Computed values

## Ca5Ga6O14 (No. 36), point defect Ca_Ga, site multiplicity 8, Wyckoff letter b, coordinates 0.24, 0.1, 0.27
r2SCAN with HSE06 band edges results
remark: further charges may be stable
emission FWHM at 300 K for electron capture in charge state 0: 0.65 eV

## YAu3Si2 (010) surface (No. 12), YAu3Si2-terminated, with YAu3Si2 beneath
r2SCAN results
displacement of surface yttrium atoms away from the middle of the slab: -0.26 Å

## CdZn4Se5 (No. 119)
r2SCAN results
ΔE_hull: 9 meV/atom
E_coh: 2.78 eV/atom
mass density: 5.35 g cm⁻³

## Te (tellurium) (No. 166)
r2SCAN+rVV10 results
volume per atom: 34 Å^3/atom
expt.: Te (P3221): volume 33.77 Å³/atom (diffraction)

## PtSi3P2 (No. 1)
r2SCAN with HSE06 band edges results
p-type doping limit above the VBM: 0.28 eV
n-type doping limit (E_CBM − EF): -0.39 eV

## InTaS2 (10-13) surface (No. 187), Ta-terminated, with InS2 beneath and, on the other side, InS2-terminated, with Ta beneath
r2SCAN results
average surface energy of the two slab faces: 0.73 J/m2
half the trace of the mean surface stress tensor (tensile positive): -0.1 N/m

## Ta3Zn3N (No. 227), Ta and Zn on each other's sites, charge: 0
r2SCAN results
close anti-site pair energy: 2.78 eV

## MgZrN2 (No. 166), point defect H_i, growth conditions giving the lowest defect formation energy
r2SCAN with HSE06 band edges results
defect formation energy E^f for a mid-gap Fermi level: 0.61 eV

## Cd3Zn2TeSe4 (010) surface (No. 44), CdTe-terminated, with CdSe beneath, from the bulk band edges
r2SCAN+rVV10 results
valence band maximum below the vacuum level: 5.2 eV

## Ba2RuO2Se2 (111) surface (No. 12), O-terminated, with Se beneath
r2SCAN results
magnetization integrated within the sphere around each topmost Ru atom: 1.03 μ_B

## Mo2N (I41/amd), (110) surface, ending in Mo2N over Mo2N
r2SCAN results
mean of the two principal surface stresses (tension positive): -0.4 N/m

## InAl3P4 (P-43m), In vacancy
r2SCAN with HSE06 band edges results
remark: further charges may be stable
emission FWHM at 300 K for electron capture in charge state +3: 0.27 eV

## SrSi7N10 (No. 7), point defect O_N, crystallographic site 2a located at 0.2, 0.16, 0.33
HSE06 results
transition level ε(-/+) measured from the VBM: 3.86 eV
transition level ε(-/+) measured down from the CBM: 1.47 eV

## LaInPO (01-12) surface (No. 166), In-terminated, with P beneath, from the bulk band edges
HSE06 results
EA: 2.0 eV

## h-boron nitride (0001) surface (No. 194), BN-terminated, with BN beneath, from the bulk band edges
r2SCAN+rVV10 results
EA: 2.0 eV
expt.: BN (cubic, F-43m): electron affinity -0.3 eV

## Zr6CoAl2 (11-20) surface (No. 189), Zr-terminated, with 2 Zr beneath
r2SCAN results
work function Φ: 3.6 eV

## FeNiMnAl (No. 139), random alloy
r2SCAN results
ΔH_mix: 10.1 meV/atom
mixing enthalpy interaction parameter: 0.081 eV per shared site
net spin magnetization: 1.59 μ_B/atom
mass density: 6.62 g cm⁻³
relative volume deviation from Vegard's law: -0.8 %

## InAsS3 (Pnma, No. 62), Dy-for-In substitution, growth conditions most conducive to defect formation
r2SCAN+rVV10 with HSE06 band edges results
formation energy in the +2 charge state with the Fermi level at the valence band maximum: 0.12 eV
formation energy in the 0 charge state with the Fermi level at the valence band maximum: 0.59 eV

## Ba2OSe (No. 31), point defect Va_O
r2SCAN+rVV10 with HSE06 band edges results
remark: further charges may be stable
emission FWHM at 300 K for electron capture in charge state +2: 0.40 eV

## KLaFe(CN)6 (potassium lanthanum ferrocyanide) (No. 163), (10-12)-oriented surface, N-terminated, with N (out of C2N), 2 C (out of C2N) and N beneath
r2SCAN results
occupied surface-state energy relative to the VBM: 0.57 eV
bulk CBM minus lowest unoccupied surface-state energy: 0.60 eV
mean of the two principal surface stresses (tension positive): 0.4 N/m

## parawollastonite (monocalcium silicate), point defect N_O, Wyckoff 4e, fractional coordinates (0.27, 0.12, 0.39), defect formation energy minimized over allowed chemical potentials
r2SCAN with HSE06 band edges results
formation energy in the +1 charge state with the Fermi level at the valence band maximum: 0.95 eV
formation energy in the 0 charge state with the Fermi level at the valence band maximum: 2.18 eV
formation energy in the -1 charge state with the Fermi level at the valence band maximum: 5.06 eV

## ZrMo2O8 (zirconium(IV) molybdate) (No. 164), (0001)-oriented surface, O-terminated, with Mo beneath
r2SCAN+rVV10 results
calculated band gap energy at the crystal face: 3.61 eV

## Li3AlF6 (Pna21), O on F's site, site 4a at 0.01 0.41 0.66
HSE06 results
transition level ε(0/+) measured from the VBM: 1.97 eV
transition level ε(0/+) measured down from the CBM: 8.73 eV
transition level ε(-/0) measured from the VBM: 4.46 eV
transition level ε(-/0) measured down from the CBM: 6.24 eV

## B-ditantalum pentoxide, point defect Y_Ta
r2SCAN with HSE06 band edges results
remark: further charges may be stable
ZPL (e⁻ capture at q = -1): 3.51 eV
Franck–Condon shift for electron capture at charge -1: 1.38 eV
average phonon energy for electron capture in charge state -1: 54 meV
lower limit on the Huang–Rhys factor for electron capture by a center of charge -1: 25.7
classical nonradiative multiphonon (NMP) barrier for electron capture in charge state -1: 0.82 eV
free-to-bound emission peak (radiative electron capture, initial q = -1): 2.13 eV

## delafossite YCuO2 (R-3m), neutral O vacancy, O-rich
r2SCAN results
energy of formation: 5.6 eV

## ThNF (thorium nitride fluoride) (No. 166), point defect Gd_Th
HSE06 results
remark: 4f levels left out
transition level ε(-/0) measured from the VBM: 0.04 eV
transition level ε(-/0) measured down from the CBM: 3.24 eV

## SrZr4Se8 (0001) surface (No. 166), terminated by 4 Se, with 4 Zr beneath
r2SCAN+rVV10 results
work function Φ: 5.0 eV

## BaSi(PO4)2 (No. 12), point defect Va_Si, growth conditions giving the lowest defect formation energy
r2SCAN with HSE06 band edges results
remark: further charges may be stable
defect formation energy E^f for a mid-gap Fermi level: 4.11 eV

## V3Ge0.25Ga0.75 (No. 223), random alloy
r2SCAN results
ΔH_mix: 4.7 meV/atom
mixing enthalpy interaction parameter: 0.101 eV per shared site
net spin magnetization: 0.00 μ_B/atom
mass density: 6.67 g cm⁻³
relative volume deviation from Vegard's law: 0.9 %

## 2H-SnS2 (P-3m1), Fe on Sn's site
r2SCAN+rVV10 with HSE06 band edges results
remark: further charges may be stable
transition level ε(0/4+) measured from the VBM: 0.67 eV
transition level ε(0/4+) measured down from the CBM: 1.65 eV
transition level ε(-/0) measured from the VBM: 1.43 eV
transition level ε(-/0) measured down from the CBM: 0.89 eV

## AgCd2GaS4 (Pmn21), (110) surface, ending in Ag over S
r2SCAN results
displacement of surface silver atoms away from the middle of the slab: -0.57 Å

## Mn5Ir (131) surface (No. 65), Mn5Ir-terminated, with Mn5Ir beneath
r2SCAN results
mean of the two principal surface stresses (tension positive): 0.7 N/m